Simulation summary

When MgCdZn<sub>2</sub>O<sub>4</sub> (Amm2) (uniaxial [010] strain of +0.75%) is calculated with DFT (PBE), the mean atomic volume is 14.1 Å^3/atom.

We ran DFT (PBEsol) on rock-salt SnSb (uniaxial [001] strain of -0.5%) and found that its mean atomic volume is 28.1 Å^3/atom. In the lab, unstrained SnSb (Fm-3m) shows a volume of 28.79 Å³/atom (diffraction).

When TiRu<sub>3</sub>O<sub>8</sub> (C2/m) (uniaxial [001] strain of -2%) is calculated with r2SCAN+rVV10, the electronic DOS in a window of about ±0.4 eV centered on the Fermi energy is 0.632 states/eV per atom.

We ran WC on wurtzite CdSe and found that its G<sub>VRH</sub> is 14.88 GPa, its isotropic Young's modulus in the Voigt–Reuss–Hill (VRH) scheme is 40.80 GPa and its total energy per atom referenced to the zinc-blende (B3) structure is 1.21 meV atom⁻¹. Measurements on CdSe (P63mc) find a shear modulus of 15 GPa (polycrystal, 298 K) and a Young's modulus of 50 GPa.